Simulation summary

compound	space group	case	theory	theoretical energy band gap [eV]	experimental value
CdHgI4	P-4m2	-	PBEsol+D3(BJ)	1.4	-
ordered InP0.6As0.4	R3m, No. 160	-	HSE06+D3(BJ)	0.6	InP0.6As0.4 (alloy, F-43m): band gap = 0.93 eV (film, 4 K, photoluminescence)
calcite-type gallium borate	R-3c, No. 167	(10-10) biaxial strain, ε_∥ = +3%, ε_⊥ = 0	HSE06@PBE	5.3	-
MoMgPb2O6	I4/m, No. 87	-	DFT (PBEsol)	1.5	-
perovskite-type rubidium niobate	Amm2, No. 38	-	PBE0	4.3	-
SnZn3MgO6	R3m, No. 160	-	RPBE	0.3	-
Ga7AlP8	P-4m2	-	HSE06@PBE	2.2	-
Ni2Pt	Immm, No. 71	-	DFT (LDA)	0.0	-
4H-silicon carbide	-	+2.4% equibiaxial strain in (0001)	PBEsol+D3(BJ)	2.0	unstrained SiC (4H, P63mc): band gap = 3.26 eV (below 5 K)
ordered In0.5Ga0.5S	-	two-dimensional crystal	hybrid DFT (HSE06)	2.7	-
ordered In0.25Ga0.5Al0.25P	Pm, No. 6	-	GW (G0W0@PBE)	1.8	-
ordered CuIn0.5Al0.5O2	P-3m1, No. 164	(10-10) biaxial strain, ε_∥ = +3%, ε_⊥ = 0	hybrid DFT (HSE06)	1.9	-
boron subphosphide	R-3m, No. 166	under uniaxial strain of +0.5% in the [0001] direction	hybrid DFT (HSE06)	3.2	unstrained B6P (rhombohedral, R-3m): band gap = 3.4 eV (298 K, indirect)
In3GaSe3S	P3m1	at 8 GPa	PBE+D3(BJ)	0.8	-
CuPt-ordered InGaSb2	R3m	+2% biaxial strain in the (0001) plane, other dimensions held	DFT (LDA)	0.0	unstrained Ga0.5In0.5Sb (alloy, F-43m): band gap = 0.43 eV
SnZrSSe3	P3m1, No. 156	-	HSE06@PBE	1.4	-
zinc telluride	F-43m, No. 216	uniaxial [001] strain of +1.6%, laterally clamped	PBE0	2.4	unstrained ZnTe (sphalerite, F-43m): band gap = 2.2 eV
BiSbSe2	P3m1, No. 156	at the lattice parameters of BiSbTe2	PBE+D3(BJ)	0.0	-
Al2Ru	I4/mmm, No. 139	pressure: 4 GPa	DFT (PBE)	0.0	Al2Ru (Fddd) at ambient pressure: band gap = 0.3 eV (polycrystal, 95% dense, Arrhenius fit of resistivity above 500 K)
HfZrSSe3	P3m1	-0.75% biaxial strain in the (0001) plane	hybrid DFT (HSE06)	0.8	-
TiGeO4	P-421m	on the lattice of SnGeO4	DFT (r2SCAN)	1.8	-
CrNbSe4	-	sheet, +1.2% biaxial strain in its plane	hybrid DFT (HSE06)	0.0	-
Zn3S2Se	Cm, No. 8	-	HSE06@PBE	2.8	-
ordered CoGe0.25Si0.75	R3, No. 146	-1% equibiaxial strain in (0001)	DFT (PBEsol)	0.0	-